Task: estimate the r²SCANh result for trigonal Ba8Ti3Nb4O24 (P-3m1).
Answer: ΔEf -3.29 eV/atom

Task: estimate the DFT-HSE06 result for Rh2O3(II)-type indium(III) oxide.
Answer: ΔEf -1.58 eV/atom
Experiment gives In2O3 (bixbyite, Ia-3) a formation enthalpy of -926 kJ/mol.

Task: estimate the r²SCAN+rVV10 result for monoclinic BeGeAsP (Cc).
Answer: ΔEf -0.29 eV/atom

Q: What does HSE06+D3 give for rhombohedral GaAlSb2 (R3m)?
A: The ΔEf is -0.18 eV/atom.

Q: What does rev-vdW-DF2 give for trigonal Mg2Ga2SeS4 (P-3m1)?
A: The ΔEf is -1.03 eV/atom.

Task: estimate the DFT-r2SCAN result for Co6AlGe (P4/mmm).
Answer: ΔEf -0.14 eV/atom

Q: What does DFT-r2SCAN give for orthorhombic SmBS3 (Pna2_1)?
A: The ΔEf is -1.46 eV/atom.

Q: What does DFT-r2SCAN give for orthorhombic Sc4O4TeS2 (Amm2)?
A: The ΔEf is -2.84 eV/atom.

Q: What does DFT-r2SCAN give for monoclinic Sr2Mg16In (Cm)?
A: The ΔEf is -0.09 eV/atom.

Task: estimate the r²SCAN+rVV10 result for Ti4As3 (I-43d).
Answer: ΔEf -1.02 eV/atom

Task: estimate the DFT-PBEsol result for orthorhombic LaNiSi2 (Cmcm).
Answer: ΔEf -0.88 eV/atom

Task: estimate the DFT-r2SCAN result for MgPdTe (F-43m).
Answer: ΔEf -0.74 eV/atom

Task: estimate the DFT-r2SCAN result for tetragonal Pt3Al (P4/mbm).
Answer: ΔEf -0.74 eV/atom
Measurements on it find a formation enthalpy of -280 kJ/mol (quoted from the de Boer 1988 and Pretorius 1991 compilations).

Q: What does DFT-HSE06 give for grossite (CA2)?
A: The ΔEf is -3.17 eV/atom.
Experimentally, it has a formation enthalpy of -4004 kJ/mol, or -3.458 eV/atom (298 K).

Task: estimate the rev-vdW-DF2 result for rhombohedral InAsTe3 (R3m).
Answer: ΔEf -0.12 eV/atom

Task: estimate the r²SCAN+rVV10 result for orthorhombic Ba3Pt4Bi4 (Immm).
Answer: ΔEf -0.75 eV/atom

Q: What does DFT-r2SCAN give for monoclinic Ba3Si4P6 (P2_1/m)?
A: The ΔEf is -0.82 eV/atom.

Task: estimate the DFT-r2SCAN result for tetragonal Ba3Sn2 (P4/mbm).
Answer: ΔEf -0.71 eV/atom

Task: estimate the r²SCAN+rVV10 result for tetragonal Zn4Se3S (I-42m).
Answer: ΔEf -0.86 eV/atom

Task: estimate the DFT-r2SCAN result for Zr6CoGa2 (P-62m).
Answer: ΔEf -0.41 eV/atom

Q: What does DFT-HSE06 give for beta-zinc diphosphate?
A: The ΔEf is -2.10 eV/atom.
In experiments on Zn2P2O7 (C2/c), the formation enthalpy is -600 kcal/mol (single crystal, 298.15 K).

Q: What does r²SCAN+rVV10 give for cubic zinc polonide (ZnPo) (F-43m)?
A: The ΔEf is -0.27 eV/atom.

Q: What does PBE0 give for orthorhombic perovskite samarium scandate?
A: The ΔEf is -3.69 eV/atom.

Q: What does DFT-r2SCAN give for tetragonal BiCo2O6 (P4_2/mnm)?
A: The ΔEf is -0.99 eV/atom.